| formula | space group | case | lab value | functional | remark | result |
|---|---|---|---|---|---|---|
| HfTaSnO6 | Imm2 | - | - | SevenNet-0 (machine-learned potential) | - | lowest q = 0 optical phonon frequency ν_opt (minus sign if imaginary) -168.4 1/cm |
| InGa2ScN4 | P-42m | -1% uniaxial strain parallel to [100] | - | GFN1-xTB (tight binding) | - | strain energy 0.282 meV atom⁻¹; axial stress under uniaxial loading (tensile positive) -0.751 GPa |
| InGa2SbBi2 | P3m1 | (0001) in-plane biaxial strain of +0.75% | - | GGA-PBEsol | - | electronic DOS in a window of about ±0.2 eV centered on the Fermi energy 0.075 states/eV per atom; strain energy 0.969 meV atom⁻¹; mean biaxial stress (tension positive) 0.639 GPa |
| B2 AuZn | Pm-3m | +4.5% shear strain between [001] and [110] | - | GGA-PBE | - | lowest q = 0 optical phonon frequency ν_opt (minus sign if imaginary) 109.1 1/cm |
| InGaAl2N4 | P3m1 | biaxially strained by +2% in the (11-20) plane, cell otherwise fixed | - | GGA-PBE | - | m_e* 0.20 m0 |
| Al2GaP3 | Cc | (001) in-plane biaxial strain of +1.5% | - | GGA-PBEsol | - | lattice parameter a 6.788 Å; b-axis length 11.76 Å; c lattice constant 6.653 Å; ρ 2.882 g/cm^3; mean nearest-neighbour distance 2.366 Å; shortest P–X distance (X in the first shell) 2.363 Å |
| TiTaWMo | Cmm2 | +1.6% biaxial strain in the (010) plane | - | LDA | - | electronic DOS in a window of about ±0.2 eV centered on the Fermi energy 1.063 states/eV per atom; strain energy 7.305 meV atom⁻¹; mean biaxial stress (tension positive) 4.821 GPa |
| Ti2CSn MAX phase | P63/mmc | +2.25% shear strain between [0001] and [1-100] | - | WC | - | electronic DOS in a window of about ±0.2 eV centered on the Fermi energy 0.461 states/eV per atom; strain energy 2.364 meV atom⁻¹; tangential stress 2.272 GPa |
| sodium antimonite (NaSbO2) | P4mm | - | - | GGA-PBEsol | doubtful | lattice parameter a 3.901 Å; c lattice constant 3.913 Å |
| epsilon-iron | - | - | Fe (Im-3m): bulk modulus 172 GPa (polycrystal, 298 K) | MEAM (force field) | - | bulk modulus B_0 174 GPa |
| C14 Be2Fe | P63/mmc | - | a = 4.212, c = 6.853 Å (C14 (MgZn2 type), X-ray diffraction), density 4.632 g/cm³ (X-ray density) | GGA-PBEsol | - | lattice parameter a 4.135 Å; c lattice constant 6.727 Å; ρ 4.926 g/cm^3; mean nearest-neighbour distance 2.155 Å |
| cesium silver antimony bromide double perovskite | Fm-3m | - | - | GGA-PBE | - | theoretical lowest direct band-gap energy E_dir 1.901 eV |
| SnNiBr4 | - | ultrathin sheet | - | vdW-DF-cx | - | ionization energy 5.89 eV |
| wurtzite AlN | P63mc | -2.4% biaxial strain in the (0001) plane | - | MEAM (force field) | - | strain energy 14.39 meV atom⁻¹; mean biaxial stress (tension positive) -9.506 GPa |
| rock-salt gallium phosphide | - | - | GaP (F-43m): volume 20.24 Å³/atom (diffraction) | GGA-PBEsol | - | V/N 16.5 Å³/atom |
| manganese germanium nitride (MnGeN2) | P3m1 | (0001) in-plane biaxial strain of +2% | unstrained MnGeN2 (Pna21): band gap 2.5 eV (powder, diffuse reflectance) | HSEsol | not the ground state | theoretical VBM–CBM gap 0.00 eV |
| cubic perovskite RbBiO3 | Pm-3m | using the CsBiO3 cell parameters | - | GGA-PBEsol | without LO-TO splitting | highest Γ-point phonon frequency 419 1/cm |
| CoWP | Pnma | -1.5% biaxial strain in the (001) plane | - | GGA-PBE | - | V/N 12.0 Å³/atom |
| Hg2Cd4Se3Te3 | P3m1 | - | - | Stillinger-Weber (force field) | - | lowest q = 0 optical phonon frequency ν_opt (minus sign if imaginary) 24.60 1/cm |
| MoSi2C3 | P3m1 | - | - | r²SCAN | doubtful: the average over energy may be far from the value at the Fermi level itself, and can even change the other way | electronic DOS in a window of about ±0.4 eV centered on the Fermi energy 0.341 states/eV per atom |
| HgMgSe2 | P3m1 | ordering with P3m1 symmetry, 38% of pairs unlike | - | SevenNet-l3i5 (machine-learned potential) | - | formation enthalpy -0.71 eV per atom |
| BaCaZr2O6 | I-42m | using the BaSrZr2O6 cell parameters | - | LDA | - | m_e* 0.88 m0 |
| Sr2BiNbO6 | Amm2 | - | - | r²SCAN | - | theoretical VBM–CBM gap 0.85 eV |
| PtCd2Zn | P4/mmm | +1% uniaxial strain parallel to [001] | - | SevenNet-l3i5 (machine-learned potential) | - | strain energy 0.395 meV atom⁻¹; axial stress under uniaxial loading (tensile positive) 0.669 GPa |